Calculated properties

The (001) surface of MnAl2O4 (Imma) was studied in r²SCAN, where its surface energy γ equals 1.03 J/m^2. DyNiAl (P-62m) was studied in r²SCAN, where its heat of formation equals -0.61 eV atom⁻¹. The (211) surface of Nb4NiGe (I422) (no spin) was studied in r²SCAN, where its surface energy γ equals 2.39 J/m^2. YMoB4 (Pbam) (temperature: 300, mass of: B, mass: 1.0) was studied in Boltzmann equation in r²SCAN, with B's mass set to 1, where its average lattice thermal conductivity at 300 K (BTE, r2SCAN) with the atomic mass of one element changed equals 140.17 W m⁻¹ K⁻¹, its lattice thermal conductivity along the most conductive direction at 300 K (BTE, r2SCAN, atomic mass of one element changed) equals 152.87 W m⁻¹ K⁻¹, its r2SCAN BTE phonon thermal conductivity κph in the direction of poorest heat conduction at 300 K, with one element assigned a different mass equals 124.01 W m⁻¹ K⁻¹, its lattice thermal conductivity anisotropy κ_max/κ_min at 300 K with one element's mass changed (BTE, r2SCAN) equals 1.23, its r2SCAN BTE isotope-pure κph at T = 300 K, averaged over directions, with one element assigned a different mass equals 216.43 W m⁻¹ K⁻¹ and its average phonon linewidth-to-frequency ratio at 300 K from the r2SCAN Boltzmann transport equation with the mass of one element modified equals 0.05 %. Sc4S3 (R-3m) (spin-orbit: if heavy) was studied in linear response in r²SCAN, where its EPC constant λ equals 0.37. Within HSE06 with spin-orbit coupling, pyrochlore Y₂Hf₂O₇ (Fd-3m) is found to have a minimum direct gap minus fundamental gap from HSE06 with spin-orbit coupling of 0.00 eV and a HSE06 band gap reduction due to spin-orbit coupling of 0.08 eV. Na3Sn4S8 (C2/m) was studied in r²SCAN+rVV10, where its ρ_calc equals 3.98 g/cm^3, its energy relative to competing phases equals 59 meV atom⁻¹, its atomization energy per atom equals 3.57 eV atom⁻¹ and its D(EF) equals 0.17 per eV per atom. tetragonal Sr₂MgWO₆ was studied in HSE06, where its calculated minimum direct energy gap equals 4.50 eV. In the lab, it shows an optical gap of 3.6 eV (at room temperature, from the onset of optical absorption). Within r²SCAN, Fe₅IrSi₂ (R3m) is found to have a net magnetic moment μ of 1.51 μB per atom. Within r²SCANh, Li₂CaSiO₄ (I-42m) is found to have a V/N of 10.2 Å³/atom. When it is measured, the volume is 10.33 Å³/atom (diffraction). Cu2InGaTe4 (I-4) was studied in Boltzmann equation in r²SCAN, where its relative coherence contribution to the lattice thermal conductivity at 300 K (BTE, r2SCAN) equals 1.12 %, its κph anisotropy ratio (max/min, 300 K, r2SCAN-BTE) equals 1.03, its κ_lat along the lowest-conductivity axis (T = 300 K, BTE, r²SCAN) equals 7.64 W m⁻¹ K⁻¹, its mean relative phonon linewidth at 300 K (BTE, r2SCAN) equals 1.24 % and its orientation-averaged phonon thermal conductivity at 300 K from r²SCAN Boltzmann transport calculations equals 7.82 W m⁻¹ K⁻¹. Within r²SCAN, for the best-conducting or the mean polarisation, Heusler ErAu₂In (remark: above a zero of ε1 at 3.43 eV that is too damped to count) is found to have a first plasmon energy Ep (best-conducting or mean polarisation) of 12.46 eV. Within r²SCAN, TbSb (Pm-3m) is found to have an a* − b* of 0.6. As₄S₄ (C2/c) was studied in HISS, where its calculated HISS band gap equals 2.67 eV and its calculated Eg^dir − Eg (HISS) equals 0.18 eV. When As4S4 (realgar, P21/c) is measured, the band gap is 2.5 eV. SrPd₃O₆ (Cmmm) was studied in r²SCAN, where its shear modulus G equals 64 GPa and its Young's modulus equals 170 GPa. K₂MnSe₂ (Ibam) was studied in r²SCAN (remark: without scattering by spins), where its BTE-calculated LTC along the a axis at 300 K using r2SCAN equals 1.09 W m⁻¹ K⁻¹, its component of the lattice thermal conductivity tensor along b at 300 K (DFT-r2SCAN, BTE) equals 0.76 W m⁻¹ K⁻¹, its κL along c at 300 K (r2SCAN-BTE) equals 1.74 W m⁻¹ K⁻¹, its r2SCAN-BTE orientationally averaged lattice thermal conductivity at 300 K in the isotopically pure limit equals 1.20 W m⁻¹ K⁻¹ and its r2SCAN Boltzmann-transport lattice thermal conductivity κl along the best-conducting direction at 300 K equals 1.74 W m⁻¹ K⁻¹. Within r²SCAN, NbRu₅ (Cmmm) is found to have a shear modulus G of 138 GPa and a Young's modulus of 358 GPa. Within r²SCAN+rVV10, In₇AlP₈ (F-43m) is found to have a heat of formation of -0.39 eV atom⁻¹. MgS (F-43m) was studied in r²SCAN, of the electrons alone, at long wavelengths, where its optical anisotropy Δn equals 0.000 and its n equals 1.939. As measured, MgS (B1, Fm-3m) has a refractive index of 2.271 (at 589 nm). MgCd₂O₃ (Cmc2₁) was studied in Boltzmann equation in r²SCAN, where its relative coherence contribution to the lattice thermal conductivity at 300 K (BTE, r2SCAN) equals 1.76 %, its κph anisotropy ratio (max/min, 300 K, r2SCAN-BTE) equals 1.66, its κ_lat along the lowest-conductivity axis (T = 300 K, BTE, r²SCAN) equals 6.68 W m⁻¹ K⁻¹, its mean relative phonon linewidth at 300 K (BTE, r2SCAN) equals 1.30 % and its r²SCAN-calculated mean κph at 300 K equals 8.68 W m⁻¹ K⁻¹. Within r²SCANh, of the electrons alone, at long wavelengths, AgBi₃O₆ (P2/m) is found to have an optical anisotropy Δn of 0.299 and a n of 2.581. orthorhombic ZnGeN2 (Pna21) was studied in a fit to the RPA's screening (on r²SCAN's bands), where its inverse screening length equals 1.42 Å⁻¹. NaVO2F2 (P2/c) was studied in r²SCAN, where its ρ_calc equals 3.26 g/cm^3, its energy relative to competing phases equals -27 meV atom⁻¹ and its atomization energy per atom equals 5.02 eV atom⁻¹. KNaS (Pnma) was studied in r²SCAN+rVV10, where its calculated energy band gap equals 3.24 eV. Within rev-vdW-DF2, AuAsS (Pca2₁) is found to have a ρ_calc of 7.61 g/cm^3 and an energy relative to competing phases of 8 meV atom⁻¹. Ga4SnSb2Se (I-42m) was studied in r²SCAN, where its ρ_calc equals 5.36 g/cm^3, its energy relative to competing phases equals 44 meV atom⁻¹ and its atomization energy per atom equals 3.03 eV atom⁻¹. Within anisotropic Eliashberg theory in r²SCAN, Sr₂CaSn₅ (Cmcm) is found to have a Tc (anisotropic Eliashberg, r2SCAN) of 0.6 K. TlYS₂ (R-3m) was studied in DD-RSH-CAM with spin-orbit coupling, where its calculated energy band gap equals 2.22 eV. Within HSE06, Ba₄ZrO₆ (R-3c) (temperature: 300) is found to have a HSE06 lattice thermal conductivity κ_lat in the c direction at 300 K from the phonon Boltzmann equation of 2.38 W m⁻¹ K⁻¹. Within HSE06, Mg₃MoO₆ (R3) is found to have a heat of formation of -2.45 eV atom⁻¹. Within a photodiode's simulation (drift-diffusion, with HSE06's gap and AMSET on r²SCAN's bands), NiAs-type BaO is found to have a photodiode cut-off frequency of 2.14 GHz, a bandwidth-efficiency product (BEP) of 2.14 GHz, a saturation photocurrent per unit area of 298.3 A/cm² and a quantum efficiency at a wavelength of 248 nm of 100 %. A (101)-oriented surface of V₈Sn (I4/mmm) was studied in r²SCAN+rVV10, where its surface energy γ equals 2.62 J/m^2.